DFT results

PET-OMat-S (machine-learned potential) run on cubic Hf2SrBaO6 (space group Fm-3m, cubic) finished: lowest zone-centre optic mode frequency (negative when imaginary) = -110.3 cm-1
PBEsol run on rhombohedral KO3Br (space group R3m, rhombohedral) finished: lowest zone-centre optic mode frequency (negative when imaginary) = 96.31 cm-1, ⟨ε∞⟩ = 3.056, mean long-wavelength refractive index = 1.748, birefringence (ne − no) = -0.145; vs experiment: refractive index = 1.599 (trigonal, at 589 nm, along c)
PET-OMat-S (machine-learned potential) run on AlCu (space group R-3m), +2.4% uniaxial strain along [0001], other dimensions held finished: lowest zone-centre optic mode frequency (negative when imaginary) = 146.7 cm-1
PBE run on sulvanite-type TaCu3Se4 finished: lowest zone-centre optic mode frequency (negative when imaginary) = 70.57 cm-1, ⟨ε∞⟩ = 6.836, mean long-wavelength refractive index = 2.615, birefringence (ne − no) = 0.000
PBEsol run on tetragonal NiRu (space group P4/mmm, tetragonal) finished: lowest zone-centre optic mode frequency (negative when imaginary) = 186.4 cm-1
MACE-MPA-0 (machine-learned potential) run on monoclinic SnGeSiO6 (space group P2, monoclinic) finished: lowest zone-centre optic mode frequency (negative when imaginary) = -97.54 cm-1
SevenNet-0 (machine-learned potential) run on Hf4CN (space group P2/c) finished: lowest zone-centre optic mode frequency (negative when imaginary) = 53.36 cm-1
PET-OMat-S+D3(BJ) (machine-learned potential) run on Sb2STe2 (space group R3m), at 6 GPa finished: lowest zone-centre optic mode frequency (negative when imaginary) = 70.09 cm-1
EAM (force field) run on tetragonal Co6MoTa (space group P4/mmm, tetragonal) finished: lowest zone-centre optic mode frequency (negative when imaginary) = 77.17 cm-1
PBEsol run on trigonal WCrN2 (space group P-3m1, trigonal) (remark: doubtful) finished: lowest zone-centre optic mode frequency (negative when imaginary) = 171.9 cm-1
PBEsol run on trigonal Cd2SSe (space group P3m1, trigonal), uniaxial strain ∥ [0001]: +1.5%, transverse dimensions constant finished: lowest zone-centre optic mode frequency (negative when imaginary) = 38.91 cm-1
MACE-MPA-0 (machine-learned potential) run on VWO5 (space group Pmn21) finished: lowest zone-centre optic mode frequency (negative when imaginary) = 34.72 cm-1
r2SCAN run on hexagonal ZnCaGeSe3 (space group P-6, hexagonal) finished: lowest zone-centre optic mode frequency (negative when imaginary) = -141.0 cm-1
MACE-MPA-0 (machine-learned potential) run on IrCo2PdSi4 (space group Pm) finished: lowest zone-centre optic mode frequency (negative when imaginary) = 97.05 cm-1
PBE run on cubic Li2O (space group Fm-3m, cubic), +1.2% equibiaxial strain in (001) finished: lowest zone-centre optic mode frequency (negative when imaginary) = 413.7 cm-1, ⟨ε∞⟩ = 2.931, mean long-wavelength refractive index = 1.712, birefringence (ne − no) = 0.003; vs experiment: unstrained Li2O (Fm-3m): electronic permittivity = 2.68 (infrared reflectivity), refractive index = 1.644 (at 589.3 nm, 293 K)
PET-OMAD-S (machine-learned potential) run on monoclinic WTiNbSi6 (space group P2, monoclinic) finished: lowest zone-centre optic mode frequency (negative when imaginary) = 139.8 cm-1
PBEsol run on alpha-cristobalite SiO2 finished: lowest zone-centre optic mode frequency (negative when imaginary) = 45.06 cm-1, ⟨ε∞⟩ = 2.253; vs experiment: electronic permittivity = 2.21 (in the basal plane)
r2SCAN run on trigonal SnGe3 (space group P-3m1, trigonal) finished: lowest zone-centre optic mode frequency (negative when imaginary) = 40.33 cm-1
PBE+D3(BJ) run on GdOBr (space group P4/nmm), -3% biaxial strain in the (001) plane finished: lowest zone-centre optic mode frequency (negative when imaginary) = 83.20 cm-1
GFN1-xTB (tight binding) run on SnGe (space group I-4m2) finished: lowest zone-centre optic mode frequency (negative when imaginary) = 20.54 cm-1
SevenNet-l3i5 (machine-learned potential) run on orthorhombic TiZr2SiO8 (space group Cmmm, orthorhombic) finished: lowest zone-centre optic mode frequency (negative when imaginary) = -48.31 cm-1
PBE run on orthorhombic ZnMgO2 (space group Pmn21, orthorhombic), +0.8% equibiaxial strain in (001) finished: lowest zone-centre optic mode frequency (negative when imaginary) = 113.2 cm-1, ⟨ε∞⟩ = 3.735, mean long-wavelength refractive index = 1.933
PBE+D3(BJ) run on orthorhombic InB3N3As (space group Pmm2, orthorhombic) finished: lowest zone-centre optic mode frequency (negative when imaginary) = -134.8 cm-1
PET-OMat-S (machine-learned potential) run on HfWTiN3 (space group Imm2) finished: lowest zone-centre optic mode frequency (negative when imaginary) = -128.0 cm-1